Calculations on kesterite Cu<sub>2</sub>ZnSiTe<sub>4</sub> with HSE yield a computed smallest direct gap of 1.45 eV and a computed band gap including spin-orbit coupling of 1.05 eV. When Cu2ZnSiTe4 (tetragonal, I-42m) is measured, the band gap is 1.47 eV.
Calculations on ordered Mg<sub>0.75</sub>Hg<sub>0.25</sub>S (P-43m) with HSE yield a computed smallest direct gap of 2.98 eV.
Calculations on Cu2Al2Te3Se (C2) with HSE yield a computed smallest direct gap of 2.06 eV, a computed band gap including spin-orbit coupling of 1.91 eV, a mass density of 5.10 g/cm^3 and a signed distance to the hull of all other phases (positive above) of 13 meV atom⁻¹.
With HSE, we obtain for Pb<sub>2</sub>Bi<sub>2</sub>Se<sub>5</sub> (Pnma) a computed smallest direct gap of 1.10 eV.
With HSE, we obtain for BiScTe<sub>3</sub> (R3m) a computed smallest direct gap of 1.55 eV, a computed band gap including spin-orbit coupling of 0.15 eV, a mass density of 6.42 g/cm^3 and a signed distance to the hull of all other phases (positive above) of 27 meV atom⁻¹.
Calculations on BeGa2S4 (I-4) with HSE yield a computed smallest direct gap of 3.88 eV.
Calculations on Al<sub>2</sub>GeTe (I-42d) with HSE yield a computed smallest direct gap of 1.63 eV and a computed band gap including spin-orbit coupling of 1.46 eV.
Calculations on CsAgSe<sub>4</sub> (P2<sub>1</sub>2<sub>1</sub>2<sub>1</sub>) with HSE yield a computed smallest direct gap of 2.11 eV and a computed band gap including spin-orbit coupling of 2.05 eV. As measured, it has a band gap of 1.63 eV (optical diffuse reflectance).
Calculations on YTa(PO<sub>4</sub>)<sub>2</sub>(SeO<sub>4</sub>) (Cc) with HSE yield a computed smallest direct gap of 4.55 eV and a computed band gap including spin-orbit coupling of 4.53 eV.
Calculations on CsDyS<sub>2</sub> (P6<sub>3</sub>/mmc) with HSE (remark: 4f levels left out) yield a computed smallest direct gap of 3.73 eV and a computed band gap including spin-orbit coupling of 3.01 eV.
Calculations on La<sub>3</sub>InTe<sub>6</sub> (Cmc2<sub>1</sub>) with HSE yield a computed smallest direct gap of 1.70 eV and a computed band gap including spin-orbit coupling of 1.35 eV.
With r2SCAN+U, we obtain for Co8GaO4(PO4)3F4 (P1) a computed smallest direct gap of 1.09 eV and a computed band gap including spin-orbit coupling of 1.05 eV.